Computed values

crystal & symmetry & system & theory & remark & result & experimental value \\
\hline
cadmium aluminate & #74 & (001) in-plane biaxial strain of +1.5% & GGA-PBEsol & - & conduction-band effective mass 0.29 m_0 & - \\
Mo2V3Al2 & #166 & - & MACE-MPA-0 (machine-learned potential) & - & G_Hill 55.33 GPa; Hill Young's modulus E_H 150.8 GPa; C11 289.2 GPa; C12 127.5 GPa; C13 135.1 GPa; C33 276.8 GPa & - \\
InSb5Te9 & #156 & - & BEEF-vdW & without LO-TO splitting & highest Γ-point phonon frequency 162 cm^-1 & - \\
CsLiSe & Cmcm & - & GGA-PBEsol & - & lowest Γ-point phonon frequency excluding acoustic modes (imaginary reported as negative) -87.50 cm^-1 & - \\
InNi2CoSb & #156 & constrained to the PdNi2InSb lattice & r2SCAN+rVV10 & - & D(E) averaged from about 0.2 eV below to about 0.2 eV above E_F 0.783 states/eV per atom & - \\
Ni4Co3Pt3 & #156 & constrained to the Fe3Co3Ni4 lattice & GGA-PBEsol & - & magnetization M 0.81 μ_B/atom & - \\
ordered Hg0.5Cd0.5Se0.5Te0.5 & #156 & +2.4% strain along the [1-100] axis, no transverse cell relaxation & HSE & - & calculated band-gap energy 0.15 eV & - \\
zinc tin nitride & #14 & - & r2SCAN+D3(BJ) & - & minimum nearest-neighbour distance for Sn 2.034 Å & - \\
La4SbTe3 & #65 & constrained to the La4AsTe3 lattice & r²SCAN & - & D(E) averaged from about 0.2 eV below to about 0.2 eV above E_F 0.523 states/eV per atom & - \\
CoCdKF6 & #74 & - & PBE+U & - & magnetization M 0.00 μ_B/atom & - \\
NiAs-type barium oxide & #194 & external pressure of 12 GPa & HSE & doubtful: two programs disagree under PBEsol & hole effective mass (harmonic mean over directions) 0.961 m_0 & - \\
indium selenide bromide & #156 & - & HSE06+D3 & - & volume 28.9 Å3/atom & - \\
ordered In0.625Ga0.125Al0.25Sb & #8 & - & GGA-PBEsol & - & volume 25.2 Å3/atom & - \\
ordered Hf0.5Ti0.5As0.5P0.5 & #186 & - & OFR2 & - & calculated band-gap energy 0.00 eV & - \\
Zn2Mg & #15 & (001) in-plane biaxial strain of +1.5% & r²SCAN & - & volume 16.6 Å3/atom & unstrained Zn2Mg (P63/mmc): volume = 16.23 Å³/atom (diffraction) \\
AgScCs2F6 & #225 & - & GGA-PBEsol & - & conduction-band effective mass 0.56 m_0 & - \\